First-principles data

CsCl-type CsBr (space group Pm-3m); GGA-PBE; calculated band gap 4.66 eV [observed: band gap = 7.3 eV]
ordered Mg$_{0.5}$Zn$_{0.5}$O (space group R$\bar{3}$m), -1.6% biaxial strain in the (0001) plane ({111} of the parent cubic lattice); LDA; calculated widest gap near the Fermi level 2.795 eV; calculated gap between filled and empty levels 2.795 eV [observed: Mg0.5Zn0.5O (alloy): band gap = 4.5 eV (film)]
beta-Si$_{3}$N$_{4}$; revPBE+D3(BJ); calculated smallest direct gap 4.584 eV [observed: Si3N4 (cubic spinel, Fd-3m): band gap = 4.8 eV (powder, soft X-ray absorption and emission spectroscopy)]
thortveitite-type Y$_{2}$Si$_{2}$O$_{7}$; HSE; calculated widest gap near the Fermi level 6.606 eV; calculated gap between filled and empty levels 6.606 eV
Cs$_{2}$O (space group R$\bar{3}$m), (11$\bar{2}$0) face, 8.5 Å thick; GGA-PBE; surface energy 0.12 J/m²
WN (space group P6$_{3}$/mmc), niobium substitutional on tungsten (NbW) (site 2 of 2), 1 of 16 replaced; GGA-PBEsol (remark: doubtful); substitution energy -2.03 eV
dhcp Al, (10$\bar{1}$0) face, 9.9 Å thick; r²SCAN (remark: doubtful); density of states within about 0.2 eV of the Fermi level 0.491 states/eV per atom
ordered Sn$_{0.1}$Si$_{0.4}$Ge$_{0.5}$ (space group R3m), neutral vacancy on the silicon sublattice (VSi) (site 1 of 4), simulation box of 30 atoms; GFN1-xTB (tight binding); density of states within about 0.4 eV of the Fermi level 0.349 states/eV per atom
ordered Ga$_{0.5}$Al$_{0.5}$N (space group P3m1), (11$\bar{2}$0) face, 7.9 Å thick; GGA-PBE; electron affinity 3.63 eV
CoRh (space group P6$_{3}$/mmc), (10$\bar{1}$0) face, 6.8 Å thick; GGA-PBEsol; mean distance to the nearest neighbour 2.485 Å; distance between the film's outermost nuclei 5.780 Å; shortest distance between two atoms 2.453 Å
FeSi-type BeAu, (001) face, 9.3 Å thick; RPBE; density of states within about 0.2 eV of the Fermi level 0.252 states/eV per atom
GeBiSbSe4 (space group R3m), neutral Se interstitial, 28-atom cell, from the pure elements; LDA; formation energy 1.70 eV
AlGaInAs$_{3}$ (space group P3m1), (11$\bar{2}$0) face, 8.2 Å thick; HSEsol; electron affinity 3.89 eV
MnNa$_{6}$Cl$_{8}$ (space group Fm$\bar{3}$m), neutral vacancy on the sodium sublattice (VNa), simulation box of 30 atoms; GGA-PBE; calculated widest gap near the Fermi level 1.649 eV; calculated gap between filled and empty levels 0.000 eV
ordered W$_{0.5}$Mo$_{0.5}$Ge$_{0.5}$Si$_{1.5}$ (space group Amm2); GGA-PBE (remark: doubtful: it includes the strain energy of another functional's geometry); formation energy -0.30 eV per atom
PdHfSi, slab model of the (001) surface, around 11 angstroms thick, outermost silicon swapped out for nickel; LDA; work function 3.48 eV
ordered Ge$_{0.5}$Si$_{2.5}$N$_{4}$ (space group I$\bar{4}$), neutral vacancy on the silicon sublattice (VSi) (site 2 of 2), simulation box of 28 atoms; PBE+D3(BJ); net spin moment of the cell 4 μB; largest spin moment on one atom 0.424 μB
3R-MoTe2 (space group R3m), sheet, 2 layers; rVV10 (remark: doubtful); electron affinity 4.07 eV [observed: MoTe2 (P63/mmc): electron affinity = 4.14 eV (film, 5.6 nm, UPS valence edge combined with the Tauc gap)]
In$_{2}$Sc$_{4}$O$_{9}$ (space group Cm); SevenNet-0 (machine-learned potential); formation energy -2.84 eV per atom
SrH$_{2}$ (space group Fm$\bar{3}$m), (111) face, 6.8 Å thick; GGA-PBEsol; ionization potential 4.30 eV
tetragonal BaO$_{2}$, (001) face, 6.9 Å thick; r²SCAN; ionization potential 4.57 eV
2H-WSe2 (space group P63/mmc), neutral W vacancy, 24-atom cell, Se-rich; GGA-PBE (remark: doubtful: it includes the strain energy of another functional's geometry); formation energy 2.93 eV
V$_{3}$Ga$_{3}$N$_{8}$ (space group P$\bar{6}$); AM05 (remark: doubtful); density of states within about 0.4 eV of the Fermi level 0.151 states/eV per atom
w-BN, neutral vacancy on the nitrogen sublattice (VN), simulation box of 48 atoms; r²SCAN; mean outward shift of the defect site's first shell of neighbours 0.024 Å; largest shift of a host atom 0.108 Å
NiPtFe (space group P3m1), (11$\bar{2}$0) face, 6.6 Å thick; PET-OMat-S (machine-learned potential); surface energy 2.20 J/m²
ordered Ge$_{0.75}$Si$_{0.25}$ (space group P6$_{3}$mc), (10$\bar{1}$0) face, slab thickness 13.7 Å, H-passivated; HSE; calculated smallest direct gap 1.345 eV
ordered Cd$_{0.5}$Zn$_{0.5}$Se (space group P3m1); HSE06@PBE; calculated band gap 1.64 eV [observed: Cd0.5Zn0.5Se (alloy, F-43m): band gap = 2.1 eV (experimental value quoted from Adachi's 2009 compilation)]
In2NP (space group R3m), S substituting for N, 1 in 7; GGA-PBEsol; substitution energy -1.93 eV
ZrN (space group P63/mmc), (10-10) surface, 5.5 Å film; r²SCAN; work function 3.65 eV [observed: ZrN (Fm-3m): work function = 3.9 eV]
hcp La (space group P6$_{3}$/mmc); GGA-PBEsol; volume 34.5 Å³ per atom [observed: La (Fm-3m): volume = 37.13 Å³/atom (diffraction)]
TaHf$_{2}$C$_{3}$ (space group Immm), (001) face, 14.5 Å thick; PET-OMAD-S (machine-learned potential); surface energy 3.37 J/m²
TaN, slab model of the (11$\bar{2}$0) surface, around 10 angstroms thick, outermost tantalum swapped out for niobium; r²SCAN; density of states within about 0.2 eV of the Fermi level 0.421 states/eV per atom